Simulation summary

Calculations on AlGaTi<sub>2</sub> (Cmmm, orthorhombic) (+1.5% uniaxial strain along [010]) with DFT-r2SCAN yield a frequency of the lowest Γ-point optical mode (negative values denote imaginary frequencies) of 140.1 cm⁻¹.
With DFT-r2SCAN, we obtain for Al<sub>5</sub>As<sub>3</sub>GaP<sub>3</sub> (P3m1, trigonal) (+2% biaxial strain in the (0001) plane, other dimensions held) an average electron effective mass of 0.18 mₑ.
Calculations on Hf<sub>3</sub>O<sub>8</sub>Zr (Pmm2, orthorhombic) (+2.4% biaxial strain in the (100) plane) with HSE06@PBE yield a calculated lowest direct band-gap energy E<sub>dir</sub> of 6.322 eV.
With DFT-PBE, we obtain for CoNiRuSi<sub>6</sub> (Imm2, orthorhombic) (+1% biaxial strain in the (001) plane, other dimensions held) a calculated band gap of 0.0 eV.
With MEAM (force field), we obtain for dhcp Pd (+3% biaxial strain in the (0001) plane, other dimensions held) (remark: without LO-TO splitting) a highest optical phonon frequency at Γ of 166 cm⁻¹.
Calculations on CuGa<sub>2</sub>LiS<sub>4</sub> (Aem2, orthorhombic) with PET-OMat-S (machine-learned potential) yield a volume per atom of 20 Å³/atom.
With DFT-PBEsol, we obtain for Ga2Al4As3Sb3 (Cm) (+2.25% shear strain between [100] and [010]) a mean nearest-neighbour (NN) spacing of 2.507 angstrom, a minimum first-shell distance around Sb of 2.597 angstrom and a longest Sb–X distance (X = first-shell neighbor) of 2.666 angstrom.
When MnPt3 (Pm-3m) is measured, the volume is 14.80 Å³/atom (diffraction). Calculations on Cu3Au-type MnPt<sub>3</sub> with AM05 yield a volume per atom of 14 Å³/atom.
With PBE+D3(BJ), we obtain for HfS<sub>4</sub>Sn (P2/m, monoclinic) a minimum first-shell distance around S of 2.538 angstrom and a longest S–X distance (X = first-shell neighbor) of 2.631 angstrom.
Calculations on Bi<sub>2</sub>MnSr (I-4m2, tetragonal) (+1.5% uniaxial strain along [110]) with DFT-PBEsol yield a lattice parameter a of 4.537 angstrom, a lattice parameter c of 22.18 angstrom, a mass density of 8.157 g/cc, a mean nearest-neighbour (NN) spacing of 3.045 angstrom, a minimum first-shell distance around Mn of 2.785 angstrom and a longest Mn–X distance (X = first-shell neighbor) of 2.785 angstrom.
When MgO3Zn2 (alloy, P63mc) is measured, the band gap is 3.99 eV (film, optical transmission). Calculations on MgO<sub>3</sub>Zn<sub>2</sub> (P3m1, trigonal) (-0.75% biaxial strain in the (0001) plane) with vdW-DF-cx yield a calculated band gap of 1.4 eV.
Calculations on rock-salt LuTe with DFT-r2SCAN (remark: without LO-TO splitting) yield a highest optical phonon frequency at Γ of 145 cm⁻¹.
Calculations on MoN<sub>2</sub>W (P3m1, trigonal) (-0.5% uniaxial strain along [11-20]) with DFT-PBE yield a lattice parameter a of 2.940 angstrom, a lattice parameter c of 6.363 angstrom, a mass density of 10.77 g/cc, a mean nearest-neighbour (NN) spacing of 1.995 angstrom, a minimum first-shell distance around Mo of 2.003 angstrom and a longest Mo–X distance (X = first-shell neighbor) of 2.059 angstrom.
Measurements on unstrained PbSe (Fm-3m) find a zone-centre TO phonon of 44 cm⁻¹ (300 K). With PBE+rVV10L, we obtain for rock-salt PbSe (Fm-3m) (-2% biaxial strain in the (001) plane) (remark: without LO-TO splitting) a highest optical phonon frequency at Γ of 72 cm⁻¹.
With PET-MAD-S 1.6 (machine-learned potential), we obtain for Mo2Al3 (I4/mmm) an elastic stiffness c44 of 81.67 GPa and a Voigt-Reuss-Hill Poisson ratio ν<sub>VRH</sub> of 0.295.
With rev-vdW-DF2, we obtain for W4Se5Te3 (P3m1) a volume per atom of 23 Å³/atom.